Calculated properties

With GGA-PBEsol, we obtain for orthorhombic Pb$_2$ZrSnO$_6$ (Pmm2) (lattice fixed to that of Pb$_2$TiSnO$_6$) a mean nearest-neighbour (NN) spacing of 2.095 Å and a ⟨d⟩ from the Zr site to its 5 NNs of 2.015 Å.
Calculations on L10 PdZn (P4/mmm) (+2% axial strain along [100] at fixed cross-section) with GGA-PBEsol yield a lowest q = 0 optical phonon frequency ν$_{opt}$ (minus sign if imaginary) of 171.8 cm^-1.
With GFN1-xTB (tight binding), we obtain for trigonal TiSi$_3$C$_4$ (P3m1) a V/N of 11.3 Å³ per atom.
With GGA-PBE, we obtain for monoclinic MgZn$_3$O$_4$ (Pm) (at p = 6 GPa) a V/N of 11.8 Å³ per atom.
Calculations on rutile tin dioxide (relaxed from the Pnnm structure) with rSCAN yield a total energy with respect to the rutile-type structure of 0.000 meV/atom.
With PBE+D3(BJ), we obtain for TaWSe2Te2 (P-6m2) (-0.75% biaxial strain in the (0001) plane) a length of lattice vector a of 3.369 Å, a lattice parameter c of 13.58 Å, a density of 9.675 g/cc, a mean nearest-neighbour (NN) spacing of 2.671 Å, a distance from tellurium to the closest atom in its first coordination shell of 2.787 Å and a d$_{max}$ from Te to its first coordination shell of 2.787 Å.
As measured, unstrained BaTiO3 (P4mm) has an electronic permittivity of 5.4 and a refractive index of 2.365 (at 546 nm). With GGA-PBEsol, we obtain for tetragonal perovskite barium titanate (uniaxial strain ∥ [110]: +1.2%) a lowest q = 0 optical phonon frequency ν$_{opt}$ (minus sign if imaginary) of -166.0 cm^-1, a direction-averaged optical dielectric constant of 6.277 and a long-wavelength index of refraction (isotropic average) of 2.505.
Calculations on rhombohedral Li$_2$HfMoO$_6$ (R3) with PET-OMAD-S (machine-learned potential) yield a V/N of 10.5 Å³ per atom.
Calculations on orthorhombic Pb$_2$ZrRuO$_6$ (Pmm2) with vdW-DF-cx (remark: doubtful: it includes the strain energy of another functional's geometry) yield a formation enthalpy of -1.98 eV per atom.
With LDA, we obtain for W2MoReTe8 (Pm) an electronic DOS in a window of about ±0.4 eV centered on the Fermi energy of 0.400 states/eV per atom.
With GGA-PBE, we obtain for tetragonal Ba$_2$BiTaO$_6$ (P4/mmm) a formation enthalpy of -2.37 eV per atom.
Calculations on monoclinic In$_2$GaAlN$_4$ (Pc) (-1.6% equibiaxial strain in (001)) with GGA-PBE yield a V/N of 13.2 Å³ per atom.
Calculations on tetragonal PbTi$_2$SnO$_6$ (P4/mmm) with LDA (remark: doubtful) yield an average electron effective mass of 0.63 m0.
Calculations on SiGe (P63/mmc) with GGA-PBE yield an electronic DOS in a window of about ±0.2 eV centered on the Fermi energy of 0.354 states/eV per atom and a mean Fermi speed of 11.41 10⁵ m/s.
Calculations on tetragonal Ga$_4$AlP$_2$As$_3$ (I$\bar{4}$m2) with AM05 yield an average electron effective mass of 0.08 m0.
Calculations on monoclinic Zr$_3$MoSi$_4$ (Pm) (lattice fixed to that of Ti$_3$MoSi$_4$) with GGA-PBE yield an electronic DOS in a window of about ±0.2 eV centered on the Fermi energy of 0.505 states/eV per atom.
Experiment gives CuSnF6 (P-1) a volume of 13.44 Å³/atom (diffraction). Calculations on triclinic CuSnF$_6$ (P$\bar{1}$) with GGA-PBEsol yield a V/N of 13.6 Å³ per atom.
Calculations on orthorhombic CdBe$_4$SSe$_4$ (Imm2) with GGA-PBEsol yield a total (electronic + ionic) dielectric constant of 8.7.
With LDA, we obtain for rhombohedral InGa$_2$AlSb$_4$ (R3m) (uniaxial strain ∥ [11$\bar{2}$0]: -2%) a strain energy per atom of 2.925 meV/atom and a uniaxial stress (+ tensile, − compressive) of -1.631 GPa.
With GGA-PBEsol, we obtain for hexagonal MoReS$_4$ (P$\bar{6}$m2) (at p = 1 GPa) an electronic DOS in a window of about ±0.2 eV centered on the Fermi energy of 0.529 states/eV per atom.
With GFN1-xTB (tight binding), we obtain for hexagonal NbWSe$_4$ (P$\bar{6}$m2) (remark: doubtful: it relaxed to a cell whose proportions differ from the given one's by over 8%) a V/N of 18.3 Å³ per atom.
With GGA-PBE, we obtain for trigonal TiSn (P$\bar{3}$m1) a total magnetic moment per atom of 0.52 Bohr magnetons per atom.
With LDA, we obtain for cubic titanium disilicide (Fm$\bar{3}$m) (remark: without LO-TO splitting) a highest Γ-point phonon frequency of 314 cm^-1.
Calculations on monoclinic SrCaCd$_4$P$_4$ (C2/m) with r²SCAN yield a ⟨d⟩ from the P site to its 7 NNs of 2.839 Å.